Calculated properties

## dilithium tetraborate in I41cd
r2SCAN0 results
calculated band gap: 8.9 eV
experimental value: optical gap 7.3 eV (absorption edge)

## antifluorite dilithium selenide in Fm-3m
rVV10 results
E_form: -1.3 eV/atom
experimental value: formation enthalpy -96 kcal/mol, or -1.39 eV/atom (298 K)

## columbite-type calcium metaniobate, r²SCAN-relaxed geometry
r2SCAN with independent particles and HSE06's gap, at 589 nm results
RI: 2.15
birefringence magnitude: 0.0763
experimental value: refractive index 2.19 (along c, immersion in S-Se melts)

## pyrophanite (MnTiO3) in R-3
RPBE results
remark: without LO-TO splitting
ω_max(Γ): 622 cm^-1
experimental value: highest zone-centre phonon 684 cm⁻¹ (ilmenite, ceramic, 300 K, Raman spectroscopy)

## tetragonal zircon bismuth orthovanadate
r2SCAN+rVV10, corrected for spin-orbit coupling results
E_form: -2.1 eV/atom

## beta-Ti3Au in Pm-3n
BLYP results
net magnetic moment μ: 0.0 μ_B/atom

## Sn4As3 in R-3m
rev-vdW-DF2 results
remark: without LO-TO splitting
ω_max(Γ): 164 cm^-1
experimental value: Sn4As3 (R3m): highest zone-centre phonon 178 cm⁻¹ (single crystal, polarized Raman)

## Ag2CrO4 in Pnma
r2SCAN meta-GGA results
calculated min. direct gap: 1.58 eV

## dilithium metasilicate in Cmc21, r²SCAN-relaxed geometry
DD-r2SCANH results
calculated band gap: 9.6 eV

## Tl2S in R3
SCAN results
atomic volume: 30 Å3/atom
experimental value: volume 28.71 Å³/atom (diffraction)

## alpha-strontium metasilicate
r2SCAN0 results
atomic volume: 15 Å3/atom
experimental value: volume 14.92 Å³/atom (293 K, diffraction)

## RbInS2 in C2/c
BLYP results
lattice parameter a: 11.572 Å
unit-cell edge length b: 11.572 Å
unit-cell edge length c: 16.112 Å
interaxial angle β: 100.41 °
experimental value: a = 11.065, b = 11.064, c = 15.58 Å (single crystal, 153 K, single-crystal X-ray diffraction, on the paper's own axes)